We ran PBEsol on the (100) SnGe surface (space group #53) (film thickness: 4.3 Å, termination: H) and found that its calculated direct gap Eg,dir is 1.761 eV.
We ran HSE06@PBE on the (100) GaInP2 surface (space group #31) (d_slab = 8.0 Å) and found that its calculated direct gap Eg,dir is 2.591 eV. Experimentally, bulk GaInP2 (alloy, F-43m) has a band gap of 1.9 eV (295 K).
We ran HSE06@PBE on a sheet of BiSb3Se4Te2 (space group Pm) (1 layer) and found that its calculated direct gap Eg,dir is 1.591 eV.
We ran HSE06 on AgLi2Cl3 (space group #71) and found that its calculated direct gap Eg,dir is 5.306 eV.